Simulation summary

WC predicts that NiCoGeSi (P4mm, No. 99) (remark: doubtful) has a density of states within about 0.2 eV of the Fermi energy of 0.497 states/eV per atom.

DFT (PBE) predicts that Al₄CuAg (P4/mmm, No. 123) has a density of states within about 0.2 eV of the Fermi energy of 0.312 states/eV per atom.

optB88-vdW gives SnReTe4 (P-6m2) a density of states within about 0.2 eV of the Fermi energy of 0.759 states/eV per atom.

DFT (r2SCAN) predicts that HfTiMo2Si4 (Pm) (remark: doubtful) has a density of states within about 0.2 eV of the Fermi energy of 0.266 states/eV per atom.

revPBE predicts that AlBe (P6̄m2, No. 187) has a density of states within about 0.2 eV of the Fermi energy of 0.368 states/eV per atom and a Fermi-surface average of v_F of 12.15 10⁵ m/s.

DFT-LDA predicts that Ir has a density of states within about 0.2 eV of the Fermi energy of 0.860 states/eV per atom, a Fermi-surface average of v_F of 8.377 10⁵ m/s, an isotropic shear modulus μ (Hill approximation) of 243.4 GPa, an isotropic Young's modulus in the Voigt–Reuss–Hill (VRH) scheme of 608.7 GPa, a stiffness matrix element C11 of 649.1 GPa and a stiffness matrix element C12 of 285.4 GPa. When Ir (Fm-3m) is measured, the shear modulus is 210 GPa (fcc, 293 K), the Young's modulus is 538 GPa (fcc, 298 K), the C11 is 580 GPa (single crystal, 300 K) and the C12 is 242 GPa (fcc, 298 K).

LAK predicts that Bh CoPt (P-6m2) has a density of states within about 0.2 eV of the Fermi energy of 0.805 states/eV per atom, a Fermi-surface average of v_F of 4.384 10⁵ m/s, a spin polarization around the Fermi energy of -67.72 % and a largest on-site spin moment of 2.147 Bohr magnetons. Experimentally, CoPt (CuAuI type, P4/mmm) has an ordered moment of 1.6 μB (for Co, ordered).

rev-vdW-DF2 gives ReMoS₃Se (P3m1, No. 156) ((0001) plane strained biaxially by +1.5%, remaining dimensions unchanged) a density of states within about 0.2 eV of the Fermi energy of 0.475 states/eV per atom.

BLYP predicts that rock-salt ScS (Fm-3m) (+0.75% biaxial strain in the (110) plane) has a density of states within about 0.2 eV of the Fermi energy of 0.614 states/eV per atom, a Fermi-surface average of v_F of 6.387 10⁵ m/s, a strain energy E_s of 1.101 meV/atom and a ⟨σ_∥⟩ (tension positive) of 1.166 GPa.

DFT-LDA predicts that rutile MoO2 (P42/mnm) (at 5 GPa, started as P-421m) has a density of states within about 0.2 eV of the Fermi energy of 1.004 states/eV per atom, a spin polarization around the Fermi energy of 29.66 %, a largest on-site spin moment of 1.107 Bohr magnetons and a ΔH relative to the rutile-type structure of 0.000 meV/atom.

DFT (r2SCAN) predicts that β-Co has a density of states within about 0.2 eV of the Fermi energy of 0.687 states/eV per atom, a Fermi-surface average of v_F of 5.366 10⁵ m/s, a spin polarization around the Fermi energy of -65.23 % and a largest on-site spin moment of 1.952 Bohr magnetons. Experiment gives Co (cubic close-packed (fcc), nanocrystalline, Fm-3m) an ordered moment of 1.8 μB (film, 21.6 nm, for Co, 300 K, SQUID magnetometry).

rev-vdW-DF2 gives PdPtSTe (R3m, No. 160) (with the lattice vectors of PtNiSTe) a density of states within about 0.2 eV of the Fermi energy of 0.592 states/eV per atom and a Fermi-surface average of v_F of 5.468 10⁵ m/s.